Na3SnBi2 (Imma) was studied in r2SCAN+rVV10, where its calculated band gap equals 0.00 eV. Mg5CdS6 (C2/m) was studied in a thermal average over PBEsol's bands (fitted to HSE06's), where its holes' conductivity mass on HSE06's bands equals 0.638 mₑ. Within r2SCANh, Cs2LuGaO4 (Cmc21) is found to have a formation energy of -2.38 eV/atom. BeAl2SiO6 (I41/amd) was studied in DFT-r2SCAN, where its formation energy equals -3.15 eV/atom. CsCuGeSe3 (Fddd) was studied in DFT-HSE06, where its magnetic moment equals 0.00 μB/atom. Within DFT-r2SCAN, Hg2As3P (P212121) (temperature: 300) is found to have a lattice thermal conductivity in its best direction at 300 K by the Boltzmann equation in r2SCAN of 0.60 W/(m K), a mean lattice thermal conductivity with one isotope of each element at 300 K by the Boltzmann equation in r2SCAN of 0.55 W/(m K), a share of the heat-carrying phonons' scattering that is by four-phonon collisions at 300 K by the Boltzmann equation in r2SCAN of 22.6 %, a free path beyond which half of the heat is carried at 300 K by the Boltzmann equation in r2SCAN of 52.2 nm, a lattice thermal conductivity along a at 300 K by the Boltzmann equation in r2SCAN of 0.60 W/(m K) and a lattice thermal conductivity along b at 300 K by the Boltzmann equation in r2SCAN of 0.53 W/(m K). downeyite (SeO2) was studied in a fit to the RPA's screening (on r2SCAN's bands), where its inverse range of the screening equals 1.32 Å⁻¹. Mg4NbRh5 (P4/m) was studied in DFT-r2SCAN, where its volume equals 15.0 Å³/atom. Within DFT-r2SCAN, RbTaVO5F (Cc) (spin polarization neglected) is found to have a volume of 15.4 Å³/atom. Within DFT-r2SCAN, MnAlSi (P4/nmm) is found to have a formation energy of -0.28 eV/atom. TiTa3C2 (Pm) was studied in DFT-r2SCAN, where its volume equals 13.6 Å³/atom. TlNi4O8 (I4/m) was studied in DFT-r2SCAN, where its volume equals 10.0 Å³/atom. Within DFT-r2SCAN, Ca3LaGe4 (Imm2) is found to have a formation energy of -0.80 eV/atom. Within DFT-r2SCAN, InWN2 (P-6m2) is found to have a width of the clear window above the lowest plasmon of 0.45 eV, a width of the hyperbolic range of photon energy of 0.30 eV, a chroma C* of 10, a lightness L* of 63, a redness a* of -7 and a yellowness b* of -7. InVO4 (Cmcm) was studied in r2SCAN+U, where its volume equals 13.6 Å³/atom. In experiments on it, the volume is 13.53 Å³/atom (diffraction). Li3MgZrNb3W4O24 (R3) was studied in DFT-r2SCAN, where its largest longitudinal piezoelectric stress coefficient equals 5.50 C/m², its largest longitudinal piezoelectric strain coefficient equals 65.7 pC/N, its largest longitudinal piezoelectric voltage coefficient equals 89.4 mV m/N, its largest piezoelectric shear coefficient equals 133.2 pC/N, its hydrostatic piezoelectric coefficient equals 9.0 pC/N and its largest coupling of a longitudinal thickness vibration equals 39.1 %.